DFT results

* AgHg2GaSe4 in I-42m, #121: GGA-PBEsol atomic volume 27 Å³ per atom
* 2H-ScCuO2, ε_[0001] = -1%, uniaxial: rigid-ion Morse (force field) atomic volume 13 Å³ per atom [experimental value: unstrained ScCuO2 (P63/mmc): volume 12.78 Å³/atom (200 K, diffraction)]
* PdAuIn2 in P4/mmm, #123: r²SCAN atomic volume 19 Å³ per atom
* Mn2AlGe in I4mm, #107: PET-OMat-S (machine-learned potential) atomic volume 14 Å³ per atom
* Zr3N4 in R-3m, #166, (0001)-plane biaxial strain: -0.8%: LDA atomic volume 12 Å³ per atom [experimental value: unstrained Zr3N4 (I-43d): volume 10.94 Å³/atom (diffraction)]
* VF5 in Cc, #9, at p = 0.5 GPa: HSE06+D3(BJ) atomic volume 14 Å³ per atom [experimental value: VF5 (Pnma) at ambient pressure: volume 14.16 Å³/atom (diffraction)]
* 2H delafossite CuAlO2, at p = 4 GPa: r²SCAN atomic volume 10 Å³ per atom [experimental value: CuAlO2 (P63/mmc) at ambient pressure: volume 9.99 Å³/atom (diffraction)]
* FeGa2Se4 in I-42m: PET-OMat-S (machine-learned potential) atomic volume 25 Å³ per atom